Simulation summary

cubic BaF2, -1.5% uniaxial strain along [110] | PBEsol | strain energy: 0.942 meV/atom | uniaxial stress (tension positive): -1.002 GPa
Si2GeSn (#25), +2.25% biaxial strain in the (001) plane, other dimensions held | rev-vdW-DF2 (remark: without LO-TO splitting) | highest Γ-point phonon frequency: 397 cm^-1
MgZnO2 (#156) | PBEsol (remark: without LO-TO splitting) | highest Γ-point phonon frequency: 536 cm^-1
CdCl2 (R-3m) | vdW-DF-cx | computed Eg: 3.5 eV; vs measured: band gap = 6.4 eV (single crystal, near-normal-incidence reflectance)
rock-salt PbSe, +3.6% uniaxial strain along [001] | PET-OMat-S (machine-learned potential) | atomic volume: 31 Å^3/atom; vs measured: unstrained PbSe (Fm-3m): volume = 28.45 Å³/atom (120 K, diffraction)
B3 AlSb, at 2 GPa | LDA | computed lowest direct bandgap: 1.625 eV; vs measured: AlSb (F-43m) at ambient pressure: smallest direct gap = 2.3 eV (300 K)
D022 NbAl3 (I4/mmm), at 15 GPa | r2SCAN (remark: doubtful) | intrinsic resistivity at 300 K: 14 μΩ-cm
wurtzite BeO (#186) | LDA (VWN) | computed lowest direct bandgap: 7.573 eV; vs measured: band gap = 10.6 eV (wurtzite)
zinc-blende SnGe, -3% biaxial strain in the (001) plane | LDA | computed Eg: 0.0 eV
SrH2 (#225) | PBEsol | elastic stiffness constant C44: 25.64 GPa | VRH Poisson's ratio: 0.225 | polycrystalline P-wave velocity: 4.862 km s⁻¹ | polycrystalline transverse sound velocity: 2.895 km s⁻¹ | ΘD (elastic): 376.7 K
Cs2AgBiBr6 (Fm-3m), at 3 GPa | PBEsol (remark: without LO-TO splitting) | highest Γ-point phonon frequency: 206 cm^-1; vs measured: Cs2AgBiBr6 (Fm-3m) at ambient pressure: highest zone-centre phonon = 175 cm⁻¹ (single crystal, Raman spectroscopy at 532 nm)
CsCl-type AgCd, -1.2% uniaxial strain along [111] | LDA | density of states within about 0.2 eV of the Fermi energy: 0.249 states/eV per atom | mean magnitude of the group velocity on the Fermi surface: 15.58 10⁵ m/s | isotropically averaged Drude plasma energy: 9.466 eV | in-plane Drude plasma frequency: 9.443 eV | free-carrier plasma energy in the c direction: 9.513 eV | orientation-averaged ρλ product: 8.765 10⁻¹⁶ Ω m²
orthorhombic OsB2 (Pmmn) | r2SCAN | density of states within about 0.2 eV of the Fermi energy: 0.184 states/eV per atom | isotropically averaged Drude plasma energy: 4.623 eV | orientation-averaged ρλ product: 15.65 10⁻¹⁶ Ω m²
AlB2-type YB2 | r2SCAN | atomic volume: 12 Å^3/atom; vs measured: volume = 11.98 Å³/atom (diffraction)
MgMoN2 (#194), -2% biaxial strain in the (0001) plane | PBE | computed lowest direct bandgap: 1.811 eV
AgCu2Sn (P-6m2) | PET-OMat-S (machine-learned potential) | enthalpy of formation: 0.2 eV per atom
TiPd2Sn (#225), on the lattice of TiNi2Sn | LDA | computed Eg: 0.0 eV
chalcopyrite LiGaSe2 | PET-OMAD-S (machine-learned potential) | polycrystalline shear modulus in the Voigt-Reuss-Hill approximation: 16.44 GPa | E_Hill: 43.02 GPa | elastic stiffness constant C11: 52.06 GPa | elastic stiffness constant C12: 24.48 GPa | elastic stiffness constant C13: 33.15 GPa | elastic stiffness constant C33: 52.29 GPa
IrRhAl2 (#156) | r2SCAN | density of states within about 0.2 eV of the Fermi energy: 0.612 states/eV per atom | mean magnitude of the group velocity on the Fermi surface: 5.153 10⁵ m/s | polycrystalline shear modulus in the Voigt-Reuss-Hill approximation: 70.14 GPa | E_Hill: 185.8 GPa | elastic stiffness constant C11: 308.0 GPa | elastic stiffness constant C12: 107.6 GPa
3C-SiC, -2.4% uniaxial strain along [110], other dimensions held | GW (G0W0@PBE) | computed Eg: 2.0 eV; vs measured: unstrained SiC (β (cubic, 3C), F-43m): band gap = 2.3 eV
SrZn2Sb2 (#164), +4.5% biaxial strain in the (0001) plane, other dimensions held | r2SCAN | strain energy: 36.82 meV/atom | average of the two in-plane principal stresses (tension taken as positive): 4.311 GPa
RbYS2 (#166) | PET-OMAD-S (machine-learned potential) | enthalpy of formation: -1.9 eV per atom
Ir2RhAg (#156) | PET-OMat-S (machine-learned potential) | enthalpy of formation: 0.1 eV per atom
MgAl2O4 spinel (Fd-3m), -1.5% biaxial strain in the (001) plane | PBEsol | density: 3.597 g/cc | average distance from each atom to its closest neighbor: 1.911 angstrom | distance from oxygen to the closest atom in its first coordination shell: 1.907 angstrom | longest center-to-vertex distance in the O coordination polyhedron: 1.935 angstrom | perpendicular strain ε⊥ along the (001) normal: 1.697 %; vs measured: unstrained MgAl2O4 (spinel, Fd-3m): density = 3.58 g/cm³
LaYNb2O8 (#5) | PBEsol | compression modulus: 143 GPa
CSi3 (#115) | PET-OMAD-S (machine-learned potential) | atomic volume: 15 Å^3/atom
zinc-blende GaAs | PBEsol | conduction-band effective mass: 0.02 m_e; vs measured: electron mass = 0.067 m_e (cubic, 300 K)
K2HF (#123) | HSE06 (remark: doubtful: it includes the strain energy of another functional's geometry) | mixing enthalpy with respect to Fm-3m KF and Fm-3m KH: 7.511 meV/atom
CoNiSi2 (#123) | PBEsol | intrinsic resistivity at 300 K: 35 μΩ-cm
In3BP4 (P-43m) | PBEsol (remark: doubtful) | static k value: 16
Hf2ZrCN2 (P3m1) | r²SCAN+SOC | atomic volume: 12 Å^3/atom
hexagonal diamond Si, +2% biaxial strain in the (0001) plane | PW91 | atomic volume: 22 Å^3/atom; vs measured: unstrained Si (Fd-3m): volume = 20.02 Å³/atom (298 K, diffraction)